According to optB88-vdW, a neutral Ge antisite on the Mo site in MoGeSi (I4mm) (27 atoms per supercell) has a DOS within ~0.4 eV of EF of 0.278 states/eV per atom.
At the GGA-PBEsol level, a (101)-oriented theta-Al₂Cu surface (3.8 Å thick layer) shows a surface energy γ of 1.35 J m-2.
According to DFT-LDA, Na₂Mn₂AsSb (P4mm) (remark: not the ground state) has a DOS within ~0.4 eV of EF of 0.690 states/eV per atom, a spin polarisation of the electronic states near the Fermi level of -7.86 % and a highest spin moment of any atom of 2.477 μ_B.
According to GGA-PBE, InAlAsSb (R3m) (remark: doubtful) has a DOS within ~0.2 eV of EF of 0.040 states/eV per atom.
At the GGA-PBEsol level, a (010)-oriented GaAlS₃ surface (Cm) (3.6 Å thick layer) shows an average nearest-neighbor distance ⟨dNN⟩ of 2.226 Å, an extent of the slab's atomic coordinates along the surface normal of 3.366 Å and a minimum atomic pair distance r_min of 2.186 Å.
According to r2SCAN+rVV10, Al substituting for Si (site 1 of 10) in SnGeSi₁₀ (Cm) (sublattice concentration 1/30) has a computed widest gap in the density of states around EF of 0.303 eV and a computed ε(lowest unoccupied) − ε(highest occupied) of 0.000 eV.
According to vdW-DF-C09, Pt3Cd (Pm-3m) (remark: doubtful) has an average vF of 3.972 10⁵ m/s.
At the GGA-PBE level, Sb substituting for S in a sheet of InS (25% Sb) shows a separation of the outermost nuclei along the surface normal of 5.833 Å, a mean dopant-site bond length (CN = 3) of 2.938 Å and an areal strain based on area per atom of 0.186 %.
At the SevenNet-0+D3(BJ) (machine-learned potential) level, GeSiO4 (C2221) shows a mean atomic volume of 14.1 Å^3/atom.
According to PET-OMAD-S (machine-learned potential), the (11-20) surface of CdZnSe2 (P3m1) (10.5 Å film) has a surface energy γ of 0.28 J m-2.
At the HSE06@PBE level, InGaS₃ (Cm) shows a computed widest gap in the density of states around EF of 1.445 eV and a computed ε(lowest unoccupied) − ε(highest occupied) of 1.445 eV. Experiment gives InGaS3 (P61) a band gap of 2.73 eV (imaging spectroscopic ellipsometry).
At the DFT-LDA level, Ge₈S₄TeSe₃ (Cm) (remark: doubtful: it includes the strain energy of another functional's geometry) shows a ΔEf of -0.25 eV atom⁻¹.
At the r²SCAN level, Rb₂OsBr₆ (Fm3̄m) shows a DOS within ~0.2 eV of EF of 0.568 states/eV per atom, a spin polarisation of the electronic states near the Fermi level of -100 % and a highest spin moment of any atom of 1.234 μ_B.
According to HSE06@PBE, a freestanding sheet of WTeS (C2/m) (2L) has an electron affinity (EA) of 3.44 eV.
According to GGA-PBE, In₂AsN (P4̄m2) has a mean atomic volume of 22.1 Å^3/atom.
According to HSE06@PBE, Bi3SbTe6 (Pm) has a computed band gap of 0.44 eV.
At the r²SCAN level, a (0001)-oriented VAlO₃ surface (R3̄) (18.2 Å thick layer) shows a work function of 3.52 eV.
According to GGA-PBE, a (010)-oriented Pd₅PtGe₃ surface (Amm2) (11.5 Å thick layer) (remark: doubtful: it includes the strain energy of another functional's geometry) has a surface energy γ of 1.31 J m-2.
According to GGA-PBE, a (001)-oriented Ruddlesden-Popper Ba₂RuO₄ surface (13.6 Å thick layer) has a work function of 1.99 eV.
At the DFT-LDA level, a freestanding sheet of WMoTe₄ (Pmmn) (2L) shows a cleavage energy of 0.33 J m-2.
At the GGA-PBEsol level, a (010)-oriented Ta₂AsP surface (Imm2) (6.8 Å thick layer) (remark: doubtful: it includes the strain energy of another functional's geometry) shows a surface energy γ of 2.72 J m-2.
According to DFT-LDA, a freestanding sheet of MnFePBr (Pmm2) (4L) has a DOS within ~0.2 eV of EF of 0.738 states/eV per atom, a spin polarisation of the electronic states near the Fermi level of 30.71 % and a highest spin moment of any atom of 2.610 μ_B.
According to DFT-LDA, As substituting for Si (site 3 of 4) in Ge2Si (P3m1) (1 in 12) (remark: doubtful: it includes the strain energy of another functional's geometry) has a substitution energy E_sub of 0.57 eV.
At the DFT-LDA level, a (100)-oriented Zr₂Si₃Ge surface (C2) (4.5 Å thick layer) shows a DOS within ~0.2 eV of EF of 0.597 states/eV per atom.
According to r²SCAN, TiSnP₂N₆ (Imm2) has a computed band gap of 1.21 eV.
According to r²SCAN, Ag₂CuSn (Pmm2) has a unit-cell parameter a of 4.632 Å, a length of lattice vector b of 5.988 Å and a lattice parameter c of 4.995 Å.
At the vdW-DF-C09 level, a (001)-oriented CrB-type niobium monoboride surface (6.3 Å thick layer) (remark: doubtful: it includes the strain energy of another functional's geometry) shows a surface energy γ of 3.86 J m-2.
At the PW91 level, a (001)-oriented C49-titanium disilicide surface (7.1 Å thick layer) shows a DOS within ~0.2 eV of EF of 0.449 states/eV per atom.
At the DFT-LDA level, the (110) surface of rock-salt PbSe (Fm-3m) (8.7 Å film) shows a surface energy γ of 0.45 J m-2.
At the BLYP level, a neutral interstitial B atom in titanium (Ti) (Fm3̄m) (relative to the pure elements, supercell of 27 atoms) (remark: doubtful: it includes the strain energy of another functional's geometry) shows a ΔEf of -0.59 eV.
At the GGA-PBEsol level, a neutral Co vacancy (next to 1 Hf, 4 Sb and 3 Ti) in HfTiCo₂Sb₂ (R3m) (relative to the pure elements, supercell of 24 atoms) shows a ΔEf of 2.36 eV.
At the WC level, CsKGe₂I₆ (R3m) (remark: doubtful: it includes the strain energy of another functional's geometry) shows a ΔEf of -0.97 eV atom⁻¹.